Zr2Co3Al (space group R-3m, rhombohedral) was studied in DFT-r2SCAN, where its maximum atomic magnetic moment μ_max equals 1.54 μ_B, its saturation magnetisation μ_0M_s equals 0.00 T, its abs(P(EF)) equals 0.00 % and its energy advantage of parallel spin alignment over the best alternative arrangement equals -5 meV per magnetic atom.
Measurements on NdMnAsO (P4/nmm) find an ordered moment of 3.6 μB (tetragonal ZrCuSiAs type, powder, for Mn, neutron diffraction). NdMnAsO (space group P4/nmm, tetragonal) was studied in DFT-r2SCAN (remark: 4f moments left out), where its maximum atomic magnetic moment μ_max equals 3.87 μ_B and its saturation magnetisation μ_0M_s equals 0.00 T.
Within r2SCAN+U, La2CuMnO5 (space group P-6m2) (remark: the magnetic order is undecided) is found to have a maximum atomic magnetic moment μ_max of 3.31 μ_B, a saturation magnetisation μ_0M_s of 0.32 T, an abs(P(EF)) of 97 % and an energy advantage of parallel spin alignment over the best alternative arrangement of 0.0 meV per magnetic atom.
Within r2SCAN+rVV10, CoGa3O6 (space group P-6m2, hexagonal) (remark: the magnetic order is undecided) is found to have a maximum atomic magnetic moment μ_max of 2.42 μ_B and a saturation magnetisation μ_0M_s of 0.00 T.
Nb2FeC (space group R-3m, rhombohedral) was studied in DFT-PBEsol, where its maximum atomic magnetic moment μ_max equals 1.91 μ_B, its saturation magnetisation μ_0M_s equals 0.00 T, its abs(P(EF)) equals 0.00 % and its energy advantage of parallel spin alignment over the best alternative arrangement equals -20 meV per magnetic atom.
Within r2SCAN+rVV10, Ru2O3(SO3) (space group P-1) is found to have a maximum atomic magnetic moment μ_max of 0.75 μ_B and a saturation magnetisation μ_0M_s of 0.00 T.
Within r2SCAN+U, Ba5Mn3Os2O15 (space group R-3m, rhombohedral) is found to have a maximum atomic magnetic moment μ_max of 4.11 μ_B, a saturation magnetisation μ_0M_s of 0.24 T, an abs(P(EF)) of 100 % and an energy advantage of parallel spin alignment over the best alternative arrangement of -53 meV per magnetic atom.
Ni2Ge3O6(CO3)2 (space group C2/m, monoclinic) was studied in r2SCAN+U, where its maximum atomic magnetic moment μ_max equals 1.68 μ_B, its saturation magnetisation μ_0M_s equals 0.00 T and its energy advantage of parallel spin alignment over the best alternative arrangement equals -14 meV per magnetic atom.
Within DFT-r2SCAN, FeSiN2 (space group Pna2_1, orthorhombic) is found to have a maximum atomic magnetic moment μ_max of 3.09 μ_B, a saturation magnetisation μ_0M_s of 0.00 T and an energy advantage of parallel spin alignment over the best alternative arrangement of -73 meV per magnetic atom.
FeRu3Al2 (space group P-3m1, trigonal) was studied in DFT-r2SCAN, where its maximum atomic magnetic moment μ_max equals 2.97 μ_B, its saturation magnetisation μ_0M_s equals 0.00 T, its abs(P(EF)) equals 0.00 % and its energy advantage of parallel spin alignment over the best alternative arrangement equals -48 meV per magnetic atom.
Within DFT-r2SCAN, Zr9CoPd8CuPb9 (space group I-4m2) (remark: the magnetic order is undecided) is found to have a maximum atomic magnetic moment μ_max of 1.76 μ_B, a saturation magnetisation μ_0M_s of 0.04 T, an abs(P(EF)) of 4 % and an energy advantage of parallel spin alignment over the best alternative arrangement of -0.2 meV per magnetic atom.
MnFeTe2 (space group Pmma, orthorhombic) was studied in r2SCAN+rVV10, where its maximum atomic magnetic moment μ_max equals 4.29 μ_B, its saturation magnetisation μ_0M_s equals 0.00 T and its energy advantage of parallel spin alignment over the best alternative arrangement equals -149 meV per magnetic atom.
Within r2SCAN+rVV10, Ni17Ge4Se4 (space group P4mm, tetragonal) (remark: the magnetic order is undecided) is found to have a maximum atomic magnetic moment μ_max of 0.25 μ_B, a saturation magnetisation μ_0M_s of 0.03 T, an abs(P(EF)) of 6 % and an energy advantage of parallel spin alignment over the best alternative arrangement of 0.0 meV per magnetic atom.
MgRu5 (space group C2/m) was studied in DFT-r2SCAN, where its maximum atomic magnetic moment μ_max equals 0.92 μ_B, its saturation magnetisation μ_0M_s equals 0.00 T, its abs(P(EF)) equals 0.00 % and its energy advantage of parallel spin alignment over the best alternative arrangement equals -6 meV per magnetic atom.
Within r2SCAN+rVV10, IrO(AsO4) (space group P-1, triclinic) is found to have a maximum atomic magnetic moment μ_max of 0.54 μ_B, a saturation magnetisation μ_0M_s of 0.00 T and an energy advantage of parallel spin alignment over the best alternative arrangement of -23 meV per magnetic atom.
MnGaB (space group Cmmm, orthorhombic) was studied in DFT-r2SCAN, where its maximum atomic magnetic moment μ_max equals 2.45 μ_B, its saturation magnetisation μ_0M_s equals 0.00 T, its abs(P(EF)) equals 0.00 % and its energy advantage of parallel spin alignment over the best alternative arrangement equals -8 meV per magnetic atom.
Cr2RuSb6 (space group Pmn21) was studied in r2SCAN+rVV10, where its maximum atomic magnetic moment μ_max equals 3.01 μ_B, its saturation magnetisation μ_0M_s equals 0.00 T, its abs(P(EF)) equals 0.00 % and its energy advantage of parallel spin alignment over the best alternative arrangement equals -102 meV per magnetic atom.
Ba2CaY2C3 (space group P-1, triclinic) was studied in DFT-r2SCAN, where its maximum atomic magnetic moment μ_max equals 0.07 μ_B, its saturation magnetisation μ_0M_s equals 0.00 T and its abs(P(EF)) equals 0.00 %.
BaSrTc2O6 (space group I4/mmm, tetragonal) was studied in DFT-HSE06, where its maximum atomic magnetic moment μ_max equals 1.60 μ_B, its saturation magnetisation μ_0M_s equals 0.00 T and its energy advantage of parallel spin alignment over the best alternative arrangement equals -387 meV per magnetic atom.
CuFeSc2O5 (space group P-6m2, hexagonal) was studied in DFT-r2SCAN, where its maximum atomic magnetic moment μ_max equals 3.63 μ_B, its saturation magnetisation μ_0M_s equals 0.00 T and its energy advantage of parallel spin alignment over the best alternative arrangement equals -322 meV per magnetic atom.
Gd2Mg2O5 (space group P-3m1, trigonal) was studied in DFT-r2SCAN, where its maximum atomic magnetic moment μ_max equals 6.82 μ_B, its saturation magnetisation μ_0M_s equals 0.00 T and its energy advantage of parallel spin alignment over the best alternative arrangement equals -5 meV per magnetic atom.
Ba2Co2O5 (space group Pnma, orthorhombic) was studied in r2SCAN+U, where its maximum atomic magnetic moment μ_max equals 2.80 μ_B, its saturation magnetisation μ_0M_s equals 0.00 T and its energy advantage of parallel spin alignment over the best alternative arrangement equals -202 meV per magnetic atom.
Cu2MoO5 (space group C2/m, monoclinic) was studied in r2SCAN+U, where its maximum atomic magnetic moment μ_max equals 0.63 μ_B, its saturation magnetisation μ_0M_s equals 0.00 T and its energy advantage of parallel spin alignment over the best alternative arrangement equals -13 meV per magnetic atom.
Within DFT-r2SCAN, WBO4 (space group I4_1/amd, tetragonal) is found to have a maximum atomic magnetic moment μ_max of 0.43 μ_B, a saturation magnetisation μ_0M_s of 0.00 T and an energy advantage of parallel spin alignment over the best alternative arrangement of -82 meV per magnetic atom.